Ca2F3N3Ru2 (Fmm2) (with the lattice vectors of Sr2Ru2N3F3) was studied in PBE, where its calculated band gap equals 0.00 eV.

CaF3Tl (Pm-3m) was studied in LDA (remark: without LO-TO splitting), where its top optical phonon equals 466 cm⁻¹.

hcp Er was studied in WC, where its density of states within about 0.2 eV of the Fermi level equals 15.88 states/eV per atom, its mean Fermi velocity equals 0.275 10⁵ m/s, its spin polarisation near the Fermi level equals -94.05 % and its largest spin moment on one atom equals 2.338 μB. When it is measured, the ordered moment is 9 μB (hcp, for Er, neutron diffraction).

Within PBE, ordered Hg0.5Zn0.5Se (P3m1) (P3m1 configuration, 38% heteroatomic pairs) is found to have an energy relative to the P3m1 order with 25% unlike pairs of -0.765 meV/atom.

Within rSCAN, hexagonal WSi2 (P6222) (remark: doubtful: it includes the strain energy of another functional's geometry) is found to have an energy relative to the MoSi2 type structure of 61.25 meV/atom.

Within PBE, As4Ba2Fe2OTi2 (I4/mmm) (+2.4% (001) biaxial strain) (remark: doubtful) is found to have a lattice constant a of 4.131 Å, a lattice constant c of 26.32 Å, a density of 5.898 g/cm³, a mean distance to the nearest neighbour of 2.534 Å, a shortest distance from O to its first shell of neighbours of 2.066 Å and a longest distance from O to its first shell of neighbours of 2.066 Å. In the lab, unstrained As4Ba2Fe2OTi2 (intergrowth of BaFe2As2 and BaTi2As2O, I4/mmm) shows a = 4.028, c = 27.344 Å.

AlAsGa2Sb2 (Imm2) ([001], [100] shear strain component = +4.5%) was studied in SevenNet-0 (machine-learned potential), where its energy relative to the unstrained cell equals 3.768 meV/atom and its shear stress equals 0.968 GPa.

ordered PtS1.5Se0.5 (P3m1) was studied in rev-vdW-DF2, where its lattice constant a equals 3.607 Å, its lattice constant c equals 10.60 Å, its density equals 7.865 g/cm³ and its mean distance to the nearest neighbour equals 2.428 Å.

A two-dimensional structure of Te2W (+2% in-plane biaxial strain) was studied in PBEsol, where its lowest optical phonon at the zone centre (negative if imaginary) equals 121.3 cm⁻¹.

wurtzite GaN (P63mc) was studied in LDA, where its volume equals 11.1 Å³ per atom. Experiment gives it a volume of 11.52 Å³/atom (diffraction).

Within r2SCAN, Cr3Na2O8Ta (R-3m) is found to have a largest spin moment on one atom of 2.930 μB.

Be2ClN2Y (P-6m2) (+1.6% (0001) biaxial strain) was studied in PBE, where its calculated band gap equals 1.38 eV.

GeSc2Te4 (I-4m2) (+1.6% (001) biaxial strain) was studied in PBEsol, where its calculated smallest direct gap equals 0.154 eV.

Al2GaN6Sc3 (Amm2) (-2.4% (100) biaxial strain) was studied in r2SCAN, where its mean electron mass equals 0.63 electron masses.

Within LDA, F4PbSn (C2221) (C2221 polymorph 1 as the starting model) is found to have a volume of 16.0 Å³ per atom.

Within MACE-MPA-0 (machine-learned potential), Ba4O12TaZr3 (Im-3m) (remark: without LO-TO splitting) is found to have a top optical phonon of 653 cm⁻¹.